First-principles data

Calculations on TaKO2 (P6_3/mmc) with r2SCAN meta-GGA yield a ΔE_f of -2.29 eV atom⁻¹. Calculations on CaKAs (P4/nmm) with DFT (PBEsol) yield a cell volume per atom of 32.4 Å³ per atom. Calculations on HgBeS2 (I-42d) with TPSS (remark: doubtful: it includes the strain energy of another functional's geometry) yield a relative energy vs. the P-4m2 polymorph of -51.35 meV atom⁻¹. Calculations on LaKO2 (R-3m) (under 7.5 GPa) with DFT (PBEsol) yield a lowest optical phonon frequency at Γ (imaginary shown as negative) of 117.1 cm^-1, a direction-averaged lattice contribution to the thermal conductivity at 300 K of 8.197 W m⁻¹ K⁻¹, a basal-plane (⊥ c) lattice thermal conductivity at T = 300 K of 9.550 W m⁻¹ K⁻¹, a phonon thermal conductivity along the c-axis at 300 K of 5.492 W m⁻¹ K⁻¹ and a Tr(κ_L)/3 at 300 K with zero isotopic mass variance of 8.233 W m⁻¹ K⁻¹. With HISS, we obtain for InZrHf2 (P4/mmm) a calculated E_g of 0.00 eV. With r2SCAN meta-GGA, we obtain for VGa3O7 (R3m) (+2% biaxial strain parallel to (11-20), zero out-of-plane strain) (remark: without LO-TO splitting) a top zone-centre optical mode of 990 cm^-1. Calculations on α-Co (P6_3/mmc) with PET-OMat-S (machine-learned potential) (remark: without LO-TO splitting) yield a top zone-centre optical mode of 264 cm^-1. Calculations on Fr2GeCl4 (I4/mmm) with DFT (PBEsol) yield a ΔE_f of -1.54 eV atom⁻¹. Calculations on cubic InN (under 2.5 GPa) with HSE06 hybrid DFT yield a cell volume per atom of 15.2 Å³ per atom. When InN (P63mc) at ambient pressure is measured, the volume is 15.39 Å³/atom (diffraction). With MACE-MPA-0 (machine-learned potential), we obtain for Zn2Cd4SeS3Te2 (C2) (-1.5% isotropic strain within the (001) plane) a strain energy E_s of 1.928 meV atom⁻¹ and an average in-plane stress (σ_xx + σ_yy)/2 (tensile > 0) of -0.739 GPa. Calculations on MgLiBO3 (P-1) with HSE06 hybrid DFT yield a calculated smallest direct gap of 6.919 eV. Calculations on InWO4 (P2_1/c) with HSE06 hybrid DFT yield a calculated E_g of 0.00 eV.